Simulation summary

monoclinic ReV2NbZr2 (C2/m) / PET-MAD-S 1.6 (machine-learned potential) / bulk modulus: 138 GPa
YSc2AlN4 (C2/m), +1% biaxial strain in the (100) plane / PET-OMat-S (machine-learned potential) / cell volume per atom: 12 Å3/atom
cubic RuSe2 / SevenNet-l3i5 (machine-learned potential) / enthalpy of formation: -0.4 eV per atom [experiment: formation enthalpy = -175.3 kJ/mol (298 K)]
YSc2N3 (P-3m1) / PBEsol / lattice constant a: 3.256 Å / unit-cell parameter c: 15.95 Å / calculated density: 5.008 g cm⁻³ / mean nearest-neighbor separation: 2.287 Å / shortest center-to-vertex distance in the Y coordination polyhedron: 2.366 Å / largest Y–ligand distance in the first coordination shell: 2.366 Å
rhombohedral Cu5Pt (R-3m) / MACE-MPA-0 (machine-learned potential) (remark: without LO-TO splitting) / ω_max(Γ): 227 cm-1
trigonal Al5InAs6 (P3m1), shear strain of +1.2% between the [1-100] and [11-20] directions / PBEsol (remark: without LO-TO splitting) / ω_max(Γ): 379 cm-1
rhombohedral Zn2Cd2MgS5 (R3m) / MACE-MPA-0 (machine-learned potential) / elastic constant C44: 15.55 GPa
orthorhombic ordered Cd0.8Zn0.2Se (Imm2) / PBE / CBM effective mass: 0.06 m_e
FeCoNi2 (I-4m2) / MACE-MPA-0 (machine-learned potential) / enthalpy of formation: 0.0 eV per atom
CdSiAsF (P3m1) / rev-vdW-DF2 / enthalpy of formation: -0.5 eV per atom
Sn (Pm-3m) / PBE / near-Fermi-level density of states (DOS, window half-width ≈ 0.4 eV): 0.546 states/eV per atom / highest Γ-point phonon frequency of the simulation cell: 103.9 cm-1
cubic LaAlO3 (Pm-3m) / PET-OMAD-S (machine-learned potential) / cell volume per atom: 11 Å3/atom [experiment: volume = 11.08 Å³/atom (diffraction)]